Computed values

Crystal, Space group, Case, Functional, Remark, Theoretical electronic band gap [eV], experiment
monoclinic CoIrPt4Al8, "C2/m, monoclinic", -, HSE06, -, 0.00, -
cubic Cs2InBiBr6, "Fm-3m, cubic", (001) plane strained biaxially by +2%, GW (G0W0 from r²SCAN), -, 2.16, -
SrMgO4, C2, +0.5% biaxial strain in the (100) plane, HSE06, -, 4.93, -
rhombohedral Ag2CuAl4, "R3m, rhombohedral", (0001) plane strained biaxially by -2%, HSE06, -, 0.00, -
SrCaY4O8, Amm2, +2.4% biaxial strain in the (001) plane, mTASK, -, 5.26, -
Mg3Y4Sn, R-3m, -2.4% uniaxial strain along [11-20], HSE06, -, 0.00, -
trigonal SnSeO, "P3m1, trigonal", -, HSE06+D3(BJ), -, 0.00, -
NbSi3C2Ge2, P-4m2, -, HSE06, -, 0.00, -
tetragonal CdMnSn, "P4/nmm, tetragonal", -, HSEsol, not the ground state, 0.00, -
rock-salt ZnTe, Fm-3m, -, LDA, -, 0.00, ZnTe (F-43m): band gap = 2.26 eV
tetragonal TaVSi2As2, "P4mm, tetragonal", (110) plane strained biaxially by +3.6%, PBEsol+DMFT, -, 0.00, -
orthorhombic CrPO4, "Cmcm, orthorhombic", P = 15 GPa, r²SCAN0, -, 5.29, -
tetragonal BaSb2Nb2O9, "I4/mmm, tetragonal", -, r²SCAN+D3(BJ), -, 1.87, -
monoclinic Zn2Si2P3Sb, "C2, monoclinic", -, TASK, -, 1.66, -
monoclinic Al6AsP5, "Cm, monoclinic", -1% strain applied along the [001] axis, HSE06@PBE, -, 2.15, -
SbGaF6, R-3, -, DD-r²SCANH, -, 7.07, -
tetragonal AgGa4AlSe8, "P-42m, tetragonal", -, HSE06, -, 1.49, -
triclinic C22H18O2, "P-1, triclinic", -, PBEsol+D3(BJ), -, 2.01, -
orthorhombic ReZrSe4, "Cmmm, orthorhombic", -, LDA, -, 0.00, -
InS, Pnnm, +2.25% shear strain between [010] and [100], HSE06, -, 2.10, "unstrained InS (orthorhombic, Pnnm): band gap = 1.9 eV"
monoclinic HfTi2Zn2Al2, "P2/m, monoclinic", -, HSE06, -, 0.00, -
A15 Nb3Pt, "Pm-3n, cubic", "-3% (110) biaxial strain, out-of-plane dimension fixed", HSE06, -, 0.00, "unstrained Nb3Pt (A15, Pm-3n): band gap = 0 eV (a metal, no gap)"
orthorhombic Ag2GeSiTe4, "Fmm2, orthorhombic", +2% strain applied along the [001] axis, PBEsol+D3(BJ), -, 0.00, -
monoclinic C6H10S2, "P21/c, monoclinic", -, rVV10, -, 3.05, -
monoclinic BeP2, "P21/c, monoclinic", (010) plane strained biaxially by +0.5%, HSE06, -, 1.79, -
orthorhombic HfZrW2Si4, "Pmmm, orthorhombic", -, PBEsol, -, 0.00, -
tetragonal Cu2CdGeTe4, "I-42m, tetragonal", +2% strain applied along the [001] axis, B1WC, -, 0.62, -
NaScSe2, P3m1, -, PBEsol, -, 1.42, -
tetragonal Fe6CoPt2Ni, "P4mm, tetragonal", P = 7.5 GPa, r²SCAN, -, 0.00, -
hexagonal PuGe2, "P6/mmm, hexagonal", -, HSE06, not the ground state; doubtful: the cell isn't fully relaxed, 0.00, -
IrPt4Ni3, I4/mmm, -, HSE06, -, 0.00, -
LiNbO3-type LiTaO3, -, strained +3.38% in shear between [0001] and [11-20], HSE06, -, 5.29, "unstrained LiTaO3 (R3c): band gap = 4.8 eV (powder, UV-vis diffuse reflectance)"